Within PET-OMat-S (machine-learned potential), AgRu2 in R32, #155 is found to have a V/N of 15.1 Å³ per atom. Experimentally, Al0.75Ga0.25N (alloy, wurtzite, P63mc) has a band gap of 5.25 eV (film, 300 K, deep-UV photoluminescence). Within HSEsol, Al3GaN4 in P3m1, #156 (at 15 GPa) is found to have a calculated min. direct gap of 5.195 eV. Y2CBr2 in R-3m, #166 (+3.6% shear strain between [11-20] and [0001]) was studied in LDA (remark: without LO-TO splitting), where its highest-frequency Γ mode without LO–TO splitting equals 515 cm^-1. Within PBEsol, Zr4CN3 in Pmmm is found to have a lowest zone-centre optic mode frequency (negative when imaginary) of 148.2 cm^-1, an electron-phonon interaction constant lambda of 0.561 and an electron mean free path λ (300 K) of 7.133 nm.